DFT results

LDA run on L12 FePd₃ (Pm3̄m, #221), spins ferromagnetic finished: D(E) averaged from about 0.4 eV below to about 0.4 eV above EF = 1.129 states/eV per atom, spin polarisation of the electronic states near the Fermi level = -51.51 %, largest atomic spin magnetic moment = 3.235 μ_B [measured: FePd3 (ordered AuCu3 type, Pm-3m): ordered moment = 2.73 μB (for Fe)]
SOGGA run on manganese(II) selenide (P6₃/mmc, #194) (remark: not the ground state) finished: magnetic moment per atom = 1.86 μB/atom
HSE06 run on Sc3Ga (P63/mmc) finished: calculated bandgap energy = 0.00 eV
PBEsol run on CaSnSeO6 (P312) (remark: without LO-TO splitting) finished: highest Γ-point phonon frequency = 661 1/cm
mBJ run on CsKAu₂Cl₈ (C2, #5) finished: calculated Eg (direct) = 2.768 eV
r²SCAN run on PtZn7 (Fm-3m) finished: ΔEf = -0.18 eV per atom
revPBE0 run on magnesium telluride (F4̄3m, #216), -1.5% uniaxial strain along [111] finished: calculated bandgap energy = 3.98 eV [measured: unstrained MgTe (F-43m): band gap = 3.5 eV (quoted in the Experimental column of Table 1)]
r²SCAN run on V₃Al (Cmcm, #63) finished: polycrystalline shear modulus in the Voigt-Reuss-Hill approximation = 67.41 GPa, Young's modulus (Voigt–Reuss–Hill average) = 179.0 GPa, ν (Hill average) = 0.328, aggregate compressional wave velocity VP = 6.944 km s⁻¹, transverse sound velocity vt of the polycrystalline aggregate = 3.517 km s⁻¹, Debye characteristic temperature from elastic data = 490.6 K
MACE-MPA-0 (machine-learned potential) run on Sc₂Rh₄PbAl (P4/mmm, #123) finished: lowest Γ-point phonon frequency excluding acoustic modes (imaginary reported as negative) = 100.8 1/cm
PBEsol run on hexagonal diamond silicon finished: cell volume per atom = 20.1 A^3/atom [measured: Si (Fd-3m): volume = 20.02 Å³/atom (298 K, diffraction)]
r2SCAN+SOC run on HfTiNbGe (P4mm, #99) finished: cell volume per atom = 17.7 A^3/atom
r2SCAN+SOC run on WCoNi₂Al₄ (P4/mmm, #123) finished: magnetic moment per atom = 0.21 μB/atom
CAM-B3LYP run on ordered Zn₀.₅Cd₀.₅Se₂ (P2₁/c, #14), +4.5% shear strain between [001] and [010] finished: calculated Eg (direct) = 4.586 eV
r²SCAN run on Mn₂Co₃NiAu₂N (Fmm2, #42) finished: unit-cell parameter a = 7.391 Å, unit-cell parameter b = 7.782 Å, c lattice constant = 7.704 Å, density = 11.29 g/cc, average nearest-neighbour interatomic distance = 2.127 Å, distance from cobalt to the closest atom in its first coordination shell = 1.976 Å
r²SCAN run on Ti₄CrCN₄ (I4mm, #107) finished: D(E) averaged from about 0.2 eV below to about 0.2 eV above EF = 0.311 states/eV per atom, spin polarisation of the electronic states near the Fermi level = -13.84 %, largest atomic spin magnetic moment = 2.615 μ_B
r2SCAN+D3(BJ)-ATM run on C₁₆H₁₀ZnN₄S₄ (C2, #5), +2% biaxial strain in the (010) plane finished: effective mass of electrons = 2.50 m_0